Simulation summary

## ordered In0.5Al0.5Sb (R3m, rhombohedral)
PET-OMat-S (machine-learned potential) results
remark: without LO-TO splitting
top optical phonon: 296 cm⁻¹

## WMoSe2Te2 (P3m1, trigonal), biaxial ε∥ = -1.5%, (0001) plane
optB88-vdW results
hole mass (harmonic mean over directions): 1.192 m_e
energy relative to the unstrained cell: 6.316 meV/atom
mean in-plane stress, positive in tension: -2.716 GPa

## Cs2AgSbCl6 (P4/mmm), P4/mmm order with 67% unlike pairs
PET-MAD-S 1.6+D3(BJ) (machine-learned potential) results
volume: 30.4 Å³ per atom
measured: Cs2AgSbCl6 (Fm-3m): volume 30.32 Å³/atom (213 K, diffraction)

## BaAl2HfO6 (P4/mmm, tetragonal), at a pressure of 10 GPa
GGA-PBEsol results
remark: doubtful
hole mass (harmonic mean over directions): 2.028 m_e

## Nb2RuAg (P4/mmm, tetragonal)
MACE-MPA-0 (machine-learned potential) results
lowest optical phonon at the zone centre (negative if imaginary): 67.30 cm⁻¹

## GaAlPSb (R3m, rhombohedral)
GGA-PBEsol results
lowest optical phonon at the zone centre (negative if imaginary): 65.78 cm⁻¹

## NiPS3 (C2/m), +4.5% shear strain between [100] and [010]
PBE+D3(BJ) results
mean distance to the nearest neighbour: 2.106 Å
shortest distance from S to its first shell of neighbours: 2.029 Å
longest distance from S to its first shell of neighbours: 2.046 Å

## tungsten disulfide (WS2), ultrathin sheet
rSCAN results
calculated smallest direct gap: 1.928 eV

## ordered Ge0.125Si0.875C (P3m1, trigonal)
PET-OMAD-S (machine-learned potential) results
lowest optical phonon at the zone centre (negative if imaginary): 92.93 cm⁻¹

## alpha-SnO (P4/nmm)
LDA results
remark: without LO-TO splitting
top optical phonon: 468 cm⁻¹

## PtPd (Fd-3m, cubic)
EAM (force field) results
volume: 14.7 Å³ per atom

## Fe4Co3Ni (Cmmm, orthorhombic)
GGA-PBEsol results
density of states within about 0.2 eV of the Fermi level: 1.018 states/eV per atom
spin polarisation near the Fermi level: -72.44 %
largest spin moment on one atom: 2.681 μB